First-principles data

Zr<sub>4</sub>CN [Cmmm, #65], (010) surface plane, 7.7 Å thick layer by PBEsol -> specific surface energy 2.11 J/m^2
Al<sub>5</sub>Cu<sub>2</sub>Ni<sub>2</sub>Pt [P3m1, #156], (11-20) surface plane, 7.9 Å thick layer by LDA -> near-Fermi-level density of states (DOS, window half-width ≈ 0.2 eV) 0.396 states/eV per atom
Zn<sub>3</sub>SnMg<sub>2</sub>S<sub>3</sub>Se<sub>3</sub> [P31m, #157], (10-10) surface plane, 12.1 Å thick layer by HSE06@PBE -> computed bandgap energy 2.16 eV
Sn<sub>2</sub>TiZrS<sub>8</sub> [P3m1, #156], P<sub>S</sub> center (site 8 of 8), 4.17% P-doped by LDA -> computed HOMO-LUMO gap 0.000 eV
bcc Fe, (111) surface plane, 8.1 Å thick layer by PBE -> near-Fermi-level density of states (DOS, window half-width ≈ 0.2 eV) 1.239 states/eV per atom, spin polarization P close to the Fermi level 14.79 %, largest on-site spin moment 2.694 Bohr magnetons
α-GeSe, 2D sheet, layer number N = 1 by LDA -> EA 3.61 eV [observed: GeSe (Pnma): electron affinity = 4.27 eV (ionisation energy less the band gap)]
ordered MgS<sub>0.5</sub>Se<sub>0.5</sub> [P3m1, #156], (11-20) surface plane, 6.2 Å thick layer by PBE+D3(BJ) -> computed bandgap energy 2.78 eV
ordered SiSe<sub>0.5</sub>S<sub>1.5</sub> [Cm, #8] by PBE+D3(BJ) -> Se–neighbour distance averaged over the 2 closest atoms 2.285 angstrom, S–neighbour distance averaged over the 2 closest atoms 2.149 angstrom
CoTe2 [Pa-3] by PBE -> lattice parameter a 6.332 angstrom, calculated density 8.220 g/cc, average nearest-neighbor distance ⟨d<sub>NN</sub>⟩ 2.608 angstrom, shortest nearest-neighbor distance 2.608 angstrom [observed: a = 6.318 Å (pyrite, synthesized under high pressure); CoTe2 (marcasite, Pnnm): density = 8 g/cm³ (from X-ray cell)]
ZrSSe [C2/m, #12], 2D sheet, 2-layer-thick film by r²SCAN+D3(BJ) -> computed bandgap energy 1.02 eV [observed: ZrSSe (P-3m1): band gap = 1.46 eV (single crystal, n-type, approximate)]
Cs2HfCl6 [Fm-3m], (111) surface, 17.8 Å film by PBEsol -> EA 2.66 eV
ScLa<sub>3</sub>Ge<sub>3</sub> [P-6m2, #187], (11-20) surface plane, 11.7 Å thick layer by vdW-DF2 (remark: doubtful: it includes the strain energy of another functional's geometry) -> specific surface energy 0.98 J/m^2
WMoZn<sub>6</sub>N<sub>8</sub> [Pm, #6] by rev-vdW-DF2 -> hole eff. mass (directional harmonic avg.) 1.452 m_0, Zn<sub>3</sub>MoN<sub>4</sub>–Zn<sub>3</sub>WN<sub>4</sub> mixing energy (Pmn21 endmembers as reference) 0.099 meV per atom
ZnSe [I-4m2, #119], H<sub>i</sub><sup>0</sup> center, Se-rich chemical potentials, 32 atoms per supercell, biaxial ε<sub>∥</sub> = +1.2% in (001) by MACE-MPA-0 (machine-learned potential) -> defect formation energy 1.43 eV
RuWN [P4/nmm, #129] by PBEsol -> near-Fermi-level density of states (DOS, window half-width ≈ 0.2 eV) 0.690 states/eV per atom
Sn2S2SeTe [P1] by rVV10 -> near-Fermi-level density of states (DOS, window half-width ≈ 0.4 eV) 0.273 states/eV per atom